[DFT-r2SCAN] TiNH (#216): calculated density = 4.119 g/cm3, average nearest-neighbor distance ⟨dNN⟩ = 2.019 Å, lattice parameter along the a axis = 4.663 Å, mean Ti-site bond distance (CN = 8) = 2.019 Å
[DFT-r2SCAN] PbZrF6 (Fm-3m): ΔHf = -3.48 eV atom⁻¹
[PET-OMat-S (machine-learned potential)] ZrSc2N3 (#164): elastic modulus C44 = 154.1 GPa, VRH Poisson's ratio = 0.201, speed of sound (longitudinal, polycrystalline) = 8.871 km/s, aggregate shear-wave velocity VS = 5.425 km/s, elastic Debye temperature θD = 785.2 K
[DFT-HSE06] InYOSe2 (#129): lattice parameter along the a axis = 3.961 Å, lattice constant c = 13.48 Å, calculated density = 5.930 g/cm3, average nearest-neighbor distance ⟨dNN⟩ = 2.449 Å
[PET-OMat-S (machine-learned potential)] Zn6TiO8 (Fm-3m), +1.5% uniaxial strain along [111], other dimensions held: strain-induced change in total energy = 1.686 meV/atom, tension-positive uniaxial stress = 3.303 GPa
[DFT-r2SCAN] L12 PtFe3, under biaxial strain of +1.2% in the (110) plane: DOS within ~0.2 eV of EF = 0.751 states/eV per atom, average electron speed at the Fermi level = 3.501 10⁵ m/s, degree of spin polarisation around EF = -72.13 %, largest atomic spin magnetic moment = 3.099 μB, strain-induced change in total energy = -4.128 meV/atom, mean in-plane stress (negative in compression) = -1.481 GPa; vs experiment: unstrained PtFe3 (Cu3Au type, Pm-3m): ordered moment = 2.7 μB (for Fe, 4.2 K, atomically ordered)
[SCAN+rVV10] TiAs2O6H2 (#147): conduction-band effective mass = 1.51 m_e
[r2SCAN+D3(BJ)] wolframite-type scandium niobate, under biaxial strain of +3% in the (001) plane: theoretical E_gap = 3.94 eV; vs experiment: ScNbO4 (P2/c): optical gap = 4.8 eV (from a fit with excitons, not a Tauc plot, at room temperature, by diffuse reflectance, on a powder)